Crystal	Space group	System	experiment	Functional	Remark	Result
AuZn2	Immm	-	-	PBEsol	without LO-TO splitting	highest optical phonon frequency at Γ 175 1/cm
rock-salt gallium telluride	-	-	GaTe (C2/m): volume = 29.94 Å³/atom (diffraction)	OFR2	-	volume 24.3 A^3/atom
TlCrF6	R-3	under biaxial strain of +1.5% in the (0001) plane, other dimensions fixed	-	r2SCAN+rVV10	-	magnetic moment per atom 0.38 Bohr magnetons per atom
ZnNi2Br6	P-31m	fixed CdNi2Br6 cell	-	HLE16	-	highest spin moment of any atom 1.283 Bohr magnetons
Ca2CuF8	C2/m	-	-	r2SCAN	doubtful: the gap is so narrow that the bands may be crossed or inverted	calculated E_g 0.06 eV
CeBiO2Te	P21/m	-	-	r2SCAN	-	density of states N(E) averaged over approximately E_F ± 0.2 eV 1.431 states/eV per atom; spin polarization near the Fermi level 86.49 %; highest spin moment of any atom 0.725 Bohr magnetons
C10H10O4Te2	P-1	0.5 GPa	-	HSE06+D3	-	volume 11.1 A^3/atom
CoAsO4	C2/m	-	-	r2SCAN+rVV10	-	minimum distance from Co to any other atom 1.898 Å
AgHg2InSe4	P1	-	-	LDA	doubtful: it includes the strain energy of another functional's geometry	ΔE_f -0.26 eV/atom
Ga4NPAs2	P-4m2	-	-	HSE12s	-	calculated E_g 0.83 eV
FeZn3O4	Amm2	spins up-up-down	-	r2SCAN	-	calculated E_g 0.00 eV
V2MoSn	Ama2	-0.75% biaxial strain in the (010) plane	-	PET-OMat-S (machine-learned potential)	-	E_strain 1.559 meV atom⁻¹; average of the two in-plane principal stresses (tension taken as positive) -2.044 GPa
MoAg4	I4/mmm	-	-	PET-MAD-S 1.6 (machine-learned potential)	-	ΔE_f 0.29 eV/atom
Ti2Cu3	P4/nmm	ε_biax = +1.2% in the (001) plane	-	PBEsol+DMFT	-	maximum dynamically screened moment of a d shell in the paramagnetic state 0.356 Bohr magnetons; maximum instantaneous local moment of a d shell 1.698 Bohr magnetons; m*/m_band 1.382
RuGe	Pnma	-	-	AM05	-	density of states N(E) averaged over approximately E_F ± 0.2 eV 0.843 states/eV per atom
LaAg2SbO2Se2	P4mm	-	-	r2SCAN	doubtful: the gap is so narrow that the bands may be inverted	harmonic mean of the directional hole effective masses 0.624 m_e